At the r2SCAN+U level, Li2VOF4 in Cmcm shows an E_form of -3.01 eV/atom.
According to r2SCAN with independent particles and HSEsol's gap, at long wavelengths, orthorhombic InAsS3 in Cmc21, orthorhombic (gap: own, wavelength: 1064, thickness: 500) has a static refractive index in the independent-particle approximation of 3.083 and a zero-frequency birefringence at the independent-particle level of 0.307.
According to r2SCAN, the (130) surface of Hf3Si in Cmcm has a surface energy σ of 1.89 J m-2.
According to linear response in r2SCAN, cubic TbPdCu4 in F-43m, cubic has a r2SCAN electron-phonon coupling constant λ including any spin-orbit correction of 0.37.
At the r2SCAN+rVV10 level, rhombohedral AuSiP in R3m, rhombohedral shows an E_form of -0.21 eV/atom.
According to DD-r2SCANH with spin-orbit coupling, GeO2 in I-42d has a calculated electronic band gap of 8.19 eV. In experiments on GeO2 (rutile, P42/mnm), the band gap is 4.68 eV (10 K, optical absorption).
At the r2SCAN level, Y3InN in Pm-3m shows a lowest plasma energy ħω_p over all polarisations of 3.14 eV, a principal plasma energy ratio ħω_p,mid/ħω_p,max of 1, a planar-surface αs of 52 %, a visible light transmission (VLT) at 10 nm film thickness of 24 %, a plasmonic quality factor −ε1/ε2 at 633 nm of 0.00 and an optical reflectance for 633 nm light of 55 %.
At the r2SCAN+rVV10 level, Ta6W5Os in Immm shows a density of 18.42 g/cm³, an energy relative to competing phases of 1 meV/atom, a cohesive energy Ec of 8.59 eV/atom and a total DOS at the Fermi energy of 0.44 per eV per atom.